YTaC2 (R-3m) | PBE | mass density: 9.25 g/cm3 | signed distance to the hull of all other phases (positive above): -27 meV/atom | energy of cohesion: 7.52 eV per atom | density of states at the Fermi level: 0.17 per eV per atom
SrTa2NbO6 (Immm, no. 71) | r2SCAN | mass density: 8.47 g/cm3 | signed distance to the hull of all other phases (positive above): 65 meV/atom | energy of cohesion: 7.02 eV per atom | density of states at the Fermi level: 0.05 per eV per atom
MgNiGa2 (Fm-3m) | r2SCAN | mass density: 6.40 g/cm3 | signed distance to the hull of all other phases (positive above): 247 meV/atom | energy of cohesion: 3.10 eV per atom | density of states at the Fermi level: 0.37 per eV per atom
SmAsS (Pnma, no. 62) | r2SCAN+rVV10 | formation energy: -1.86 eV per atom
βII-lithium manganese silicate | r2SCAN | calculated band-gap energy: 3.34 eV
RbI (rubidium iodide) (P63/mmc, no. 194) | r2SCAN+rVV10 | formation energy: -1.62 eV per atom [lab value: RbI (Fm-3m): formation enthalpy = -328 kJ/mol (298 K)]
NaCuS (Pnma, no. 62) | HSEsol | calculated smallest direct band-gap energy E_g,dir: 1.12 eV | mass density: 3.25 g/cm3 | signed distance to the hull of all other phases (positive above): 51 meV/atom
CrBeB (Pnma, no. 62) | r2SCAN | maximum local moment m_max: 0.91 μB | saturation magnetic polarisation J_s: 0.00 T | modulus of the electron spin polarization P(E_F): 0.0 % | energy by which FM order is favored over the best competing order: -4 meV per magnetic atom
Mn3ReO6 (Pc, no. 7) | r2SCAN | maximum local moment m_max: 4.02 μB | saturation magnetic polarisation J_s: 0.00 T | energy by which FM order is favored over the best competing order: -53 meV per magnetic atom [lab value: Mn3ReO6 (P21/c): ordered moment = 4.5 μB (for Mn, 10 K, powder neutron diffraction)]
arsenolite (arsenic trioxide) | DD-r2SCANH with spin-orbit coupling | DD-r2SCANH minimum direct gap minus fundamental gap: 0.07 eV
K2Cu3CdSe4 (P42/mcm, no. 132) | r2SCAN | magnetization M: 0.00 Bohr magnetons per atom
BaTcO3Cl3 (P31c, no. 159) | r2SCAN+rVV10 | mass density: 3.49 g/cm3 | signed distance to the hull of all other phases (positive above): 57 meV/atom | energy of cohesion: 4.54 eV per atom
BaYCuCoO5 (P4/mmm, no. 123) | r2SCAN+rVV10 | maximum local moment m_max: 2.53 μB | saturation magnetic polarisation J_s: 0.04 T | modulus of the electron spin polarization P(E_F): 40 % | energy by which FM order is favored over the best competing order: -88.1 meV per magnetic atom
Mg3Hf2O7 (P-1) | HSEsol | atomic volume: 12.5 Å^3/atom
Cs5MnS4 (I-4) | PBE | atomic volume: 39.6 Å^3/atom
KNaIn2Te4 (I-4, no. 82) | HSE06 | formation energy: -0.75 eV per atom
K2RuSbO6 (R-3, no. 148) | r2SCAN | magnetization M: 0.00 Bohr magnetons per atom
CsYBr3 (P63/mmc, no. 194) | r2SCAN+rVV10 | magnetization M: 0.00 Bohr magnetons per atom
delafossite CuRhO2 | PBE | magnetization M: 0.00 Bohr magnetons per atom
Sc3Au4Al2 (Amm2, no. 38) | r2SCAN | shear modulus μ: 43 GPa | Young's modulus E: 114 GPa
V3Os (Pm-3n, no. 223) | PBE | mass density: 10.42 g/cm3 | signed distance to the hull of all other phases (positive above): 23 meV/atom | energy of cohesion: 6.47 eV per atom | density of states at the Fermi level: 0.85 per eV per atom
W2Os3Be (P63/mmc, no. 194) | r2SCAN | calculated band-gap energy: 0.00 eV
CrTiV2O6 (R3, no. 146) | r2SCAN+rVV10 | maximum local moment m_max: 2.23 μB | saturation magnetic polarisation J_s: 0.23 T | energy by which FM order is favored over the best competing order: -78 meV per magnetic atom
SrCaFe4As4 (Cmmm, no. 65) | r2SCAN | bulk modulus: 62 GPa